Simulation summary

We ran r2SCAN on GeS<sub>2</sub> (Fd-3m) and found that its B<sub>0</sub> is 60 GPa. Measurements on GeS2 (amorphous) find a bulk modulus of 13.5 GPa. We ran r2SCAN on KCo<sub>2</sub>P<sub>2</sub> (I4/mmm) and found that its density is 4.17 g/cm^3, its formation energy with respect to competing phases is -85 meV/atom, its cohesive energy of the solid is 3.99 eV atom⁻¹ and its N(E<sub>F</sub>) is 0.33 per eV per atom. We ran PBEsol on TbTi2Ga4 (I4/mmm) and found that its density is 7.37 g/cm^3, its formation energy with respect to competing phases is 16 meV/atom and its N(E<sub>F</sub>) is 0.77 per eV per atom. When ZnAlSbTe (R3m) (temperature: 600, carriers: electrons, doping: 19) is calculated with AMSET, without screening, in r²SCAN with spin-orbit coupling, the n-type Seebeck coefficient S (10¹⁹ cm⁻³, 600 K, AMSET) is -251 μV K⁻¹. We ran r²SCAN+U on GeVO<sub>4</sub> (Cmmm) and found that its atomic volume is 10 Å3/atom. When Nd<sub>3</sub>FeO<sub>6</sub> (Cmc2<sub>1</sub>) is calculated with r2SCAN, the atomic volume is 15 Å3/atom. We ran r²SCAN+rVV10, from the optical spectrum on Hf<sub>4</sub>TaN<sub>4</sub> (I4/m) and found that its plasma frequency of the conduction electrons is 3.72 eV. When PaIn (P4/mmm) is calculated with LDA, the shear modulus μ is 63 GPa and the E-modulus is 154 GPa. We ran G0W0 with spin-orbit coupling on chalcopyrite ZnSiAs2 (I-42d) and found that its calculated band gap is 1.9 eV. Measurements on it find a band gap of 1.7 eV. When beta-MgMoO4 (C2/m) (gap: G0W0, wavelength: 589, thickness: 500) is calculated with G0W0 from r²SCAN, the calculated target G0W0 bandgap for the scissors-shifted spectrum is 6.75 eV. Measurements on it find a band gap of 4.97 eV (single crystal, optical absorption edge). We ran r²SCAN+rVV10 on Cs2Mg3Te4 (Ibam) and found that its calculated Kane energy E<sub>P</sub> of the lowest direct interband transition is 0.00 eV. When CdInAsS (R3m) is calculated with r²SCANh, the calculated lowest direct bandgap is 1.00 eV, the calculated E<sub>g</sub>^SOC is 0.88 eV, the density is 5.17 g/cm^3 and the formation energy with respect to competing phases is 20 meV/atom. We ran r2SCAN on YZnSi (P6<sub>3</sub>/mmc) and found that its calculated band gap is 0.0 eV. We ran r²SCAN+rVV10 on NaAsTe2 (C2) and found that its atomic volume is 30 Å3/atom. When BiMg<sub>2</sub>InN<sub>4</sub> (Pmn2<sub>1</sub>) is calculated with r2SCAN, the B<sub>0</sub> is 120 GPa. We ran vdW-DF-cx on Ga2SeS (P3m1) and found that its magnetization M is 0.0 μB/atom. We ran r2SCAN on Sc<sub>2</sub>CoGa<sub>8</sub> (P4/mmm) and found that its signed spin polarisation of the current (majority +, minority −) is 0.00 %, its ω<sub>p</sub>,min over all directions is 3.55 eV, its largest principal value of the plasma frequency tensor is 5.48 eV, its ρλ figure of merit is 15.1 10⁻¹⁶ Ω m², its minimum ρλ over the transport axes is 12.5 10⁻¹⁶ Ω m² and its resistivity scaling figure of merit ρ<sub>0</sub> × λ (worst axis) is 25.5 10⁻¹⁶ Ω m². We ran r2SCAN on Bi6TeO12 (R-3) and found that its E<sub>f</sub> is -1.3 eV atom⁻¹. When Al<sub>2</sub>CS (P-3m1) is calculated with the Bethe-Salpeter equation for an X-ray absorption spectrum (on r²SCAN's bands), the C K-edge XANES first-peak cross section (BSE) is 2.30 Mb. We ran r2SCAN on a (01-12)-oriented Pr<sub>2</sub>N surface (P-3m1) and found that its surface energy is 0.8 J/m^2. We ran r2SCAN on Hf<sub>2</sub>CoIn (C2/m) and found that its shear modulus μ is 49 GPa and its E-modulus is 129 GPa. When MgB<sub>4</sub> (Pnma) is calculated with r2SCAN, the E<sub>f</sub> is -0.2 eV atom⁻¹. As measured, it has a formation enthalpy of -105.1 kJ/mol, or -0.2179 eV/atom (298 K). We ran r2SCAN on a (11-1)-oriented ordered Hg<sub>0.5</sub>Cd<sub>0.5</sub>O surface (C2/m) and found that its surface energy is 0.4 J/m^2. We ran r²SCAN+rVV10 on MgBe2Te3 (Imm2) and found that its calculated band gap is 2.3 eV. When Tl<sub>2</sub>CdGeTe<sub>4</sub> (I-42m) is calculated with r²SCAN+rVV10, the phonon thermal conductivity κ<sub>ph</sub> in the direction where it is highest, from the Boltzmann equation with r2SCAN at 300 K is 0.57 W m-1 K-1. We ran HSE06 on ordered In<sub>0.5</sub>Al<sub>0.5</sub>Sb (P-4m2) (elements: Al and In) and found that its formation energy E<sub>f</sub> of the most favorable Al–In swap defect is -0.04 eV. When ordered BeTe<sub>0.75</sub>Se<sub>0.25</sub> (P-4m2) is calculated with strained cells' levels (r²SCAN, without spin-orbit coupling), the deformation potential constant for holes is 3.2 eV. When a (011)-oriented Mg<sub>3</sub>Ir<sub>2</sub>P<sub>2</sub> surface (Cmcm) is calculated with r2SCAN, the work function Φ is 3.7 eV. When LiSc<sub>4</sub>Ge<sub>4</sub> (Pnma) is calculated with r²SCAN, harmonic, the 1D u<sub>rms</sub>(Ge) at 298 K (r2SCAN) is 0.0813 Å. When L21 GdCu<sub>2</sub>In is calculated with r2SCAN, the density is 9.08 g/cm^3, the formation energy with respect to competing phases is 42 meV/atom, the cohesive energy of the solid is 3.88 eV atom⁻¹ and the N(E<sub>F</sub>) is 0.35 per eV per atom. We ran r2SCAN on Dy<sub>6</sub>TlSi<sub>2</sub> (P-62m) and found that its density is 8.62 g/cm^3, its formation energy with respect to competing phases is 82 meV/atom and its N(E<sub>F</sub>) is 0.46 per eV per atom. When Zn2TeO5 (P21) (wavelength: 193, thickness: 1200, diameter: 40, bias: 3, gap: HSE06, bands: semilocal) is calculated with HSE06, with r²SCAN's spin-orbit correction, the calculated photodiode band gap is 2.75 eV.